In4SiGeS2Te4 (space group Amm2, No. 38), under 0.5 GPa pressure
functional: DFT (r2SCAN)
remark: doubtful: this method may have relaxed the cell to another structure than the given one
atomic volume: 26.9 Å^3/atom

CsIF (space group I4/mmm)
functional: PET-MAD-S 1.6 (machine-learned potential)
atomic volume: 34.4 Å^3/atom

BaMg2Si2 (space group I4/mmm, No. 139)
functional: DFT (PBEsol)
atomic volume: 23.2 Å^3/atom
measured: volume 23.98 Å³/atom (diffraction)

Mg4ZnCd3In4 (space group P-43m, No. 215)
functional: MS-PBEl
atomic volume: 24.3 Å^3/atom

Au2AlBSe4 (space group I-4, No. 82)
functional: DFT (PBEsol)
atomic volume: 21.1 Å^3/atom

RbAuH2I4 (space group I222, No. 23)
functional: hybrid DFT (HSE06)
atomic volume: 35.8 Å^3/atom

V3Ru (space group Fm-3m, No. 225)
functional: DFT (r2SCAN)
atomic volume: 13.1 Å^3/atom

Cu2Al2SeSTe2 (space group C2, No. 5)
functional: PET-MAD-S 1.6+D3(BJ) (machine-learned potential)
atomic volume: 23.0 Å^3/atom

NiCuTe (space group F-43m)
functional: DFT (r2SCAN)
atomic volume: 16.5 Å^3/atom

CoPdAg2In (space group P3m1, No. 156)
functional: hybrid DFT (HSE06)
atomic volume: 18.7 Å^3/atom

InSnBi (space group Cm, No. 8)
functional: SOGGA11
atomic volume: 28.5 Å^3/atom

Sr7CaAs4 (space group R3m, No. 160)
functional: HISS
atomic volume: 44.6 Å^3/atom

YAgAs (space group P6_3/mmc, No. 194)
functional: MACE-MPA-0 (machine-learned potential)
atomic volume: 21.6 Å^3/atom

Rb2LiIrO6 (space group Fm-3m, No. 225)
functional: DFT (r2SCAN)
atomic volume: 13.8 Å^3/atom

Cd4Zn3S5Te2 (space group R3m, No. 160), +0.5% (0001) biaxial strain
functional: hybrid DFT (HSE06)
atomic volume: 25.7 Å^3/atom

ThNBr (space group P4/nmm, No. 129), -0.5% (001) biaxial strain
functional: r2SCAN+D3(BJ)
atomic volume: 21.3 Å^3/atom

GaAl4N2P3 (space group I-4m2), -1.6% biaxial strain in the (001) plane
functional: HISS+SOC
atomic volume: 15.3 Å^3/atom

IrPtSi2 (space group Pmc2_1, No. 26)
functional: hybrid DFT (HSE06)
atomic volume: 14.5 Å^3/atom

Ba6MgZnO8 (space group R32, No. 155)
functional: DFT (r2SCAN)
atomic volume: 18.8 Å^3/atom

Ir3Al5 (space group P2/m)
functional: hybrid DFT (HSE06)
atomic volume: 15.7 Å^3/atom

AgSn2P3 (space group Cc, No. 9)
functional: DFT (PBEsol)
atomic volume: 24.3 Å^3/atom

RuPtCuAl3 (space group Amm2, No. 38)
functional: DFT (PBEsol)
atomic volume: 13.8 Å^3/atom

NbW3 (space group P4/mmm, No. 123)
functional: PET-OMAD-S (machine-learned potential)
atomic volume: 16.1 Å^3/atom

V6SiAs (space group Pm-3, No. 200)
functional: DFT (PBEsol)
atomic volume: 12.7 Å^3/atom

BaPdLiIn (space group R3m, No. 160)
functional: hybrid DFT (HSE06)
atomic volume: 28.0 Å^3/atom

HfZr2TiN2 (space group Amm2, No. 38)
functional: DFT (PBEsol)
atomic volume: 14.6 Å^3/atom

SrMgAg2Si2 (space group P-3m1, No. 164)
functional: DFT (PBEsol)
atomic volume: 20.2 Å^3/atom

YNi3Cu2 (space group P6/mmm, No. 191)
functional: HISS
atomic volume: 13.8 Å^3/atom

Ti3Ir (space group Fm-3m, No. 225)
functional: HSE12s
remark: doubtful: the cells may be in different spin or electronic states, so their differences needn't come from the stated change
atomic volume: 15.2 Å^3/atom
measured: Ti3Ir (Pm-3n): volume 15.64 Å³/atom (diffraction)

Nb7Ir (space group I4/mmm, No. 139)
functional: DFT (PBEsol)
atomic volume: 16.9 Å^3/atom

Cs4BeP2 (space group R-3m, No. 166)
functional: DFT (r2SCAN)
atomic volume: 40.9 Å^3/atom

RbClF (space group I4/mmm)
functional: r2SCAN+D4
atomic volume: 24.4 Å^3/atom